According to r2SCAN+rVV10, tetragonal ZnMn3Te4 (I-42m) has a mean atomic volume of 30.2 A^3/atom.
According to r2SCAN+rVV10, monoclinic Sc2SnSe5 (P2/c) has a mean atomic volume of 25.0 A^3/atom.
When FeSe2 (Pnnm) is measured, the volume is 16.52 Å³/atom (198 K, diffraction). According to r²SCAN, cubic FeSe2 (Pa-3) has a mean atomic volume of 16.0 A^3/atom.
According to r²SCAN, Ir2CoGa (Fm-3m) has a mean atomic volume of 13.3 A^3/atom.
At the r²SCAN level, cubic Ba2BiAlO6 (Fm-3m) shows a mean atomic volume of 13.4 A^3/atom.
At the r²SCAN level, Zn2HfO4 (Pc) shows a mean atomic volume of 11.4 A^3/atom.
At the r2SCAN+U level, ZrV2O4 (P4122) shows a mean atomic volume of 11.6 A^3/atom.
In the lab, Y5Bi3 (Pnma) shows a volume of 28.87 Å³/atom (diffraction). According to r2SCAN+rVV10, hexagonal Y5Bi3 (P6_3/mcm) has a mean atomic volume of 28.8 A^3/atom.
According to r²SCAN, monoclinic CaRuSb2Te6 (P2/m) has a mean atomic volume of 32.1 A^3/atom.
According to r²SCAN, monoclinic Ca3LaGaSb4 (Cc) has a mean atomic volume of 31.4 A^3/atom.
According to r²SCAN, orthorhombic perovskite ScVO3 has a mean atomic volume of 10.2 A^3/atom.
According to r2SCAN+rVV10, rhombohedral InSbO3 (R3m) has a mean atomic volume of 15.5 A^3/atom.